hybrid DFT (HSE06) gives trigonal MoSnS2Te2 (P-3m1) (at the lattice parameters of ZrSnS2Te2) a theoretical E_gap of 0.00 eV.
rigid-ion Morse (force field) predicts that CF-type calcium monoaluminate (at a pressure of 8 GPa) has a V/N of 9.1 Å³ per atom. As measured, CaAl2O4 (P21/c) at ambient pressure has a volume of 12.73 Å³/atom (diffraction).
rVV10 gives monoclinic C2H12F6N6Ti (C2/m) a B0 of 22 GPa.
DFT (PBEsol) gives triclinic Zr2Mo3WO16 (P1) (ε_biax = -1% in the (001) plane) a total energy per atom referenced to zero strain of 1.917 meV/atom and an avg. in-plane stress (+ = tension) of -2.102 GPa.
DFT (r2SCAN) gives trigonal Pb5BeS3Se3 (P3m1) a volumetric mass density of 5.977 g/cm³, an avg. NN distance rNN of 2.632 Å, a lattice parameter a of 3.957 Å, a unit-cell parameter c of 28.23 Å and a mean Pb-site bond distance (CN = 4) of 2.953 Å.
DFT (r2SCAN) gives Pb4Hg3S6Se (R3m) a V/N of 31.5 Å³ per atom.
PBE0 predicts that Zn3SeTe2 (C222) (-1.5% biaxial strain in the (001) plane) has a theoretical E_gap of 1.90 eV.
DFT (PBEsol) predicts that tetragonal Al5PSb4 (I-4) has a V/N of 27.3 Å³ per atom.
PET-MAD-S 1.6 (machine-learned potential) gives orthorhombic PbCd2SnS4 (Pmmm) a B0 of 60 GPa.
DFT (PBEsol) gives orthorhombic UAs2 (uranium diarsenide) (Pnma) (ε_biax = +2.4% in the (100) plane) a V/N of 21.0 Å³ per atom. Measurements on unstrained UAs2 (P4/nmm) find a volume of 21.15 Å³/atom (diffraction).
hybrid DFT (HSE06) gives CuAu-ordered copper indium disulfide (P-4m2) (under uniaxial strain of -1% in the [110] direction) an average lateral strain of 0.384 %.
DFT (r2SCAN) predicts that Hf2TlC MAX phase has a V/N of 17.7 Å³ per atom.
DFT (r2SCAN) predicts that rhombohedral Ag3CuBr8 (R-3m) (at a pressure of 4 GPa) has a reflectivity at 589 nm of 31.99 %, an index of refraction at 589 nm of 1.195, a k (589 nm) of 1.487, an index of refraction at 193 nm of 2.242 and a k (193 nm) of 0.645.
HSEsol predicts that V3MoC4 (P4/mmm) (on the lattice of V3CrC4) has a C33 of 1032 GPa, a C44 of 240.4 GPa, a Poisson's ratio (Voigt–Reuss–Hill average) of 0.236, an isotropic aggregate VP of 10.98 km s⁻¹, an isotropic aggregate VS of 6.449 km s⁻¹ and a Debye temperature from elastic constants of 1048 K.
PET-OMAD-S (machine-learned potential) gives BiTeS (C2/m) (-1% biaxial strain in the (001) plane) a V/N of 29.2 Å³ per atom.
hybrid DFT (HSE06) gives H8Mn3P2O12 (P21/c) (remark: not the ground state) a ΔEf of -1.71 eV per atom.